crystal, symmetry, system, experiment, functional, remark, effective mass of electrons [m₀]
Ge2H4O2SSe, Pc, at 2 GPa, -, rVV10, -, 0.66
C2H2N6O4, "P2_1/c, No. 14", -, -, HSE06+D3(BJ), doubtful, 8.66
NaBaCoH6, F-43m, +3.38% shear strain between [110] and [001], -, PBEsol, doubtful, 0.93
MoSe2, "P-6m2, No. 187", 0.5 GPa, "MoSe2 (1H monolayer, P63/mmc): electron mass = 0.8 m_e (monolayer, temperature dependence of Shubnikov-de Haas oscillation amplitude)", revTPSS, -, 0.63
MgHgTe2, "Pmn2_1, No. 31", under uniaxial strain of +0.75% in the [010] direction, -, rSCAN, -, 0.10
ZnN6, "C2, No. 5", +2.4% equibiaxial strain in (010), -, HSE06, doubtful, 1.40
NaLiBeGeSe4, "I-4, No. 82", "+1% [001] uniaxial strain, lateral dimensions fixed", -, revTPSS, -, 0.70
Zn2PtO4, Cmmm, -, -, PBEsol, -, 0.28